DFT results

- wurtzite GaN: LDA calculated max. energy gap near EF 2.092 eV, calculated energy gap between occupied and unoccupied states 2.092 eV [experiment: band gap 3.39 eV (bulk)]
- Mo4S3Se4Te in Cm, neutral S on the Se site (S_Se) (site 3 of 4), 24 atoms/cell: PBE0@PBE calculated max. energy gap near EF 1.733 eV, calculated energy gap between occupied and unoccupied states 1.733 eV
- 1T-HfS2, S-site P (P_S), -1% biaxial strain in the (0001) plane, 1/18 doping: PBE calculated max. energy gap near EF 0.576 eV, calculated energy gap between occupied and unoccupied states 0.000 eV [experiment: undoped HfS2 (CdI2-type layered hexagonal, P-3m1): band gap 2.01 eV (single crystal, 300 K, optical absorption)]
- Mg6O7Zn in C2/m: PBE calculated max. energy gap near EF 3.663 eV, calculated energy gap between occupied and unoccupied states 3.663 eV
- rock salt ClK in Fm-3m, Cl-site Te (Te_Cl), 1 out of 16: PBE calculated max. energy gap near EF 3.582 eV, calculated energy gap between occupied and unoccupied states 0.000 eV [experiment: undoped ClK (NaCl type, Fm-3m): band gap 8.5 eV]
- S in P3221: PBE calculated max. energy gap near EF 2.544 eV, calculated energy gap between occupied and unoccupied states 2.544 eV [experiment: S (Fddd): band gap 2.5 eV]
- PtSe2, Pt-site In (In_Pt) in a sheet, 8.33% In doping: HSE06 calculated max. energy gap near EF 1.602 eV, calculated energy gap between occupied and unoccupied states 0.203 eV, total magnetization of the cell 1 μB, highest spin moment of any atom 0.041 μB
- GeSi7 in C2/m, neutral Ge on the Si site (Ge_Si) (site 1 of 7), 32 atoms/cell: optB88-vdW calculated max. energy gap near EF 0.786 eV, calculated energy gap between occupied and unoccupied states 0.786 eV
- GeSi4 in Cm, neutral interstitial Li (Li_i), 30 atoms/cell: PBE calculated max. energy gap near EF 0.527 eV, calculated energy gap between occupied and unoccupied states 0.000 eV [experiment: Si0.8Ge0.2 (alloy, amorphous): optical gap 1.62 eV (film, hydrogenated (a-Si1-xGex:H), glow discharge)]
- Sc2Ga2SiO8 in C2/m, neutral Li interstitial, 39-atom cell: PBE (remark: doubtful: the moment doesn't fit the electron count, so bands are partly filled on this k-mesh) calculated max. energy gap near EF 3.460 eV, calculated energy gap between occupied and unoccupied states 0.000 eV
- Mg5O6Zn in Amm2, Mg-site Li (Li_Mg) (site 4 of 5), 3.33% Li doping: r2SCAN calculated max. energy gap near EF 2.961 eV, calculated energy gap between occupied and unoccupied states 0.000 eV
- TiSiC2 in R3m, Sb substituting for Si, under -1% of biaxial strain in the (0001) plane (on the ordered crystal's own axes), 1 in 16: LDA calculated max. energy gap near EF 1.156 eV, calculated energy gap between occupied and unoccupied states 0.000 eV
- calcite-type BGaO3: LDA calculated max. energy gap near EF 4.119 eV, calculated energy gap between occupied and unoccupied states 4.119 eV
- GeN8Si5 in I-4, neutral Si vacancy (V_Si) (site 2 of 2), 56 atoms/cell: PBE0@PBE calculated max. energy gap near EF 3.213 eV, calculated energy gap between occupied and unoccupied states 2.223 eV, total magnetization of the cell 4 μB, highest spin moment of any atom 0.202 μB
- Hg2S3Zn in P3m1, neutral Hg interstitial (Hg_i), 24 atoms/cell: HSEsol calculated max. energy gap near EF 0.630 eV, calculated energy gap between occupied and unoccupied states 0.630 eV
- NiO6Sr2Te in I4/m: r2SCAN+rVV10 (remark: not the ground state) calculated max. energy gap near EF 1.794 eV, calculated energy gap between occupied and unoccupied states 1.794 eV [experiment: NiO6Sr2Te (C2/m): band gap 3.97 eV (powder, diffuse reflectance)]